First-principles data

[LDA] manganese silicide (MnSi₂) (Fm3̄m) (remark: doubtful): energy relative to the I4/mcm structure = 210.9 meV/atom
[HSE06] ordered CdS₀.₂₅Se₀.₂₅Te₀.₅ (P3m1), -2% uniaxial strain along [0001]: calculated smallest direct gap = 0.834 eV
[r2SCAN] gallium niobium oxide (GaNbO₄) (P2₁/c): mean distance from the Ga site to its 6 nearest neighbours = 2.017 Å
[PBEsol] potassium titanium selenide (KTiSe₂) (R3m): density of states within about 0.2 eV of the Fermi level = 0.493 states/eV per atom, mean Fermi velocity = 2.122 10⁵ m/s, spin polarisation near the Fermi level = 38.17 %, largest spin moment on one atom = 0.706 μB
[GW (G₀W₀@PBE)] ordered Mg₀.₅Zn₀.₅Te (R3m): calculated band gap = 2.55 eV
[MACE-MPA-0 (machine-learned potential)] strontium zinc antimonide (SrZn₂Sb₂) (P3̄m1): volume = 27.9 Å³ per atom [observed: volume = 27.06 Å³/atom (diffraction)]
[PET-OMAD-S (machine-learned potential)] palladium platinum germanide (PdPt₃Ge₄) (Pm), +1.5% biaxial strain in the (010) plane: energy relative to the unstrained cell = 3.163 meV/atom, mean in-plane stress, positive in tension = 2.098 GPa
[PBEsol] ordered AlP₀.₅As₀.₅ (P4̄m2), on the lattice of Ga2PAs: mean electron mass = 0.29 electron masses
[PBE+D3(BJ)] Sb₂Se₂Te (R3m), +3% biaxial strain in the (0001) plane: volume = 28.6 Å³ per atom [observed: unstrained Sb2Se2Te (R3m): volume = 28.79 Å³/atom (diffraction)]
[PBEsol] thallium sodium tin iodide (TlNaSn₂I₆) (P4/mmm) (remark: doubtful: the gap is so narrow that the bands may be crossed or inverted): calculated band gap = 0.10 eV
[PBEsol] Ca2ScPO6 (I4/m): energy of formation = -3.01 eV per atom
[PBE] ordered Ge₀.₁₈₇₅Si₀.₈₁₂₅ (Cm), +0.8% biaxial strain in the (001) plane: lattice constant a = 13.05 Å, lattice constant b = 3.940 Å, lattice constant c = 13.48 Å, density = 2.838 g/cm³, mean distance to the nearest neighbour = 2.385 Å, shortest distance from Ge to its first shell of neighbours = 2.422 Å